DFT results

GGA-PBEsol gives a (111)-oriented slab of Ni3Ga (≈8 Å thick, Ga → Si substitution at the outermost Ga sites) a net magnetic moment of 0.13 μB per atom.
LDA gives FeNiTlTeS (C222_1) (remark: not the ground state) a net magnetic moment of 0.40 μB per atom.
GGA-PBEsol gives the (110) face of RuCo3Ni2 (Pmmm) (film 8.1 angstroms in thickness) a net magnetic moment of 1.04 μB per atom.
GGA-PBEsol predicts that the (110) surface of MnFePdNi (P4mm) (3.8 Å film) has a net magnetic moment of 2.03 μB per atom.
r²SCAN predicts that the (11-20) face of L11 NiCu (film 6.2 angstroms in thickness) has a net magnetic moment of 0.33 μB per atom.
GGA-PBE gives the (110) surface of CoAu (P4/mmm) (7.8 Å film) a net magnetic moment of 0.95 μB per atom.
In the lab, GeCrTe3 (R-3) shows a saturation moment per atom of 0.6 μB (layered van der Waals honeycomb, single crystal, 2 K, isothermal magnetization). LDA gives GeCrTe3 (R-3) a net magnetic moment of 0.60 μB per atom.
r²SCAN gives the (001) face of MnSe (Fm-3m) (film 12.8 angstroms in thickness) a net magnetic moment of 2.37 μB per atom.
GGA-PBEsol gives the (001) face of bcc Fe (film 11.3 angstroms in thickness) a net magnetic moment of 2.50 μB per atom.
GGA-PBE predicts that CuNi2I6 (C2/m) (remark: not the ground state) has a net magnetic moment of 0.38 μB per atom.
GGA-PBEsol gives a (101)-oriented slab of CuO (≈8 Å thick, O → S substitution at the outermost O sites) a net magnetic moment of 0.05 μB per atom.
r²SCAN gives the (10-10) face of CoAl (R-3m) (film 6.2 angstroms in thickness) a net magnetic moment of 0.56 μB per atom.
AM05 gives a (111)-oriented slab of Ni3Fe (≈8 Å thick, Ni → Co substitution at the outermost Ni sites) a net magnetic moment of 1.54 μB per atom.
In the lab, Co (P63/mmc) shows a saturation moment per atom of 1.72 μB (bulk). LDA (VWN) predicts that hcp Co (P63/mmc) has a net magnetic moment of 1.54 μB per atom.
LDA predicts that MgMn6Al3As3 (P-6m2) has a net magnetic moment of 0.82 μB per atom.
GGA-PBEsol gives the (001) face of Pt2Ni3 (C2/m) (film 12.4 angstroms in thickness) a net magnetic moment of 0.56 μB per atom.
GGA-PBEsol predicts that Nb6Fe7 (R-3m) has a net magnetic moment of 0.55 μB per atom.
LDA predicts that Ta2Cr3NbC6 (Pmmm) has a net magnetic moment of 0.44 μB per atom.
GGA-PBE gives the (010) face of CoFe (P2_1/m) (film 16.0 angstroms in thickness) a net magnetic moment of 2.25 μB per atom.
r2SCAN+rVV10 predicts that a 2D sheet of ordered TiCl1.5Br1.5 (R3) (1 monolayer) has a net magnetic moment of 0.25 μB per atom.
LDA gives Fe2CoNi (P4/mmm) a net magnetic moment of 1.90 μB per atom.
GGA-PBEsol predicts that the (100) face of MnFeGaBi (Pmn2_1) (film 8.2 angstroms in thickness) has a net magnetic moment of 1.30 μB per atom.
r²SCAN gives the (110) face of ordered MnGa0.5Al0.5 (Pmmm) (film 8.7 angstroms in thickness) a net magnetic moment of 1.56 μB per atom.
PBE+rVV10L predicts that the (11-20) face of CoCu (R-3m) (film 6.2 angstroms in thickness) has a net magnetic moment of 0.86 μB per atom.
GGA-PBE gives the (100) surface of rutile VO2 (P42/mnm) (6.9 Å film) a net magnetic moment of 0.33 μB per atom.
r²SCAN predicts that Co2PtNiAl4 (Amm2) has a net magnetic moment of 0.30 μB per atom.
r²SCAN predicts that the (110) surface of NbVO4 (I41md) (9.4 Å film) has a net magnetic moment of 0.33 μB per atom.
r2SCAN+rVV10 predicts that Fe6Co5Ni (Cmmm) has a net magnetic moment of 2.34 μB per atom.
GGA-PBE gives the (110) face of TiMnZnPb (Pmm2) (film 9.4 angstroms in thickness) (remark: doubtful) a net magnetic moment of 0.58 μB per atom.
GGA-PBEsol gives the (010) surface of Pd4Co2Si3 (Amm2) (10.3 Å film) a net magnetic moment of 0.14 μB per atom.
rVV10 predicts that TiVP2Te6 (C2) has a net magnetic moment of 0.17 μB per atom.
GGA-PBEsol gives the (10-10) face of FeBC (P6_3mc) (film 7.1 angstroms in thickness) (remark: doubtful: the cells may differ in a second way, such as a distortion that only some of them made, so their differences needn't come from the stated change) a net magnetic moment of 0.82 μB per atom.